We ran PBE on TiFe3O6 [R3] (+2% biaxial strain in the (0001) plane) and found that its V/N is 10.6 A^3/atom.

When Sc₂AlGa₃As₆ [Cm, No. 8] (under 1.5 GPa pressure) is calculated with PET-MAD-S 1.6 (machine-learned potential), the V/N is 20.0 A^3/atom.

When GeSi₃O₈ [C2, No. 5] is calculated with rigid-ion Morse (force field), the V/N is 14.5 A^3/atom.

When Pb₂HfTiO₆ [P4mm, No. 99] (-1.6% equibiaxial strain in (110)) is calculated with MACE-MPA-0 (machine-learned potential), the V/N is 13.7 A^3/atom.

We ran PBE on β-lithium phosphate (under uniaxial strain of +1.6% in the [001] direction) and found that its V/N is 10.0 A^3/atom. In experiments on unstrained Li3PO4 (Pmn21), the volume is 9.72 Å³/atom (diffraction).

We ran PBEsol on Li2CoCuO4 [I-4m2] and found that its V/N is 8.2 A^3/atom.

We ran LDA on HFeSe₂ [Pnnm, No. 58] (+4.5% equibiaxial strain in (100)) and found that its V/N is 13.9 A^3/atom.

When CoNiSi₂ [Pmc2₁, No. 26] (+1.5% equibiaxial strain in (010)) is calculated with PET-OMAD-S (machine-learned potential), the V/N is 11.8 A^3/atom.

When InGa3Se2S2 [P3m1] is calculated with MACE-MPA-0+D3(BJ) (machine-learned potential), the V/N is 24.9 A^3/atom.

We ran PBE on HfZrO4 [P-4m2] and found that its V/N is 11.4 A^3/atom.

When MnAl₂Te₄ [I4̄2m, No. 121] is calculated with PBE, the V/N is 32.0 A^3/atom.

We ran LDA on NiO (nickel oxide) [P4₂/mmc, No. 131] and found that its V/N is 9.3 A^3/atom. Experiment gives NiO (Fm-3m) a volume of 9.11 Å³/atom (diffraction).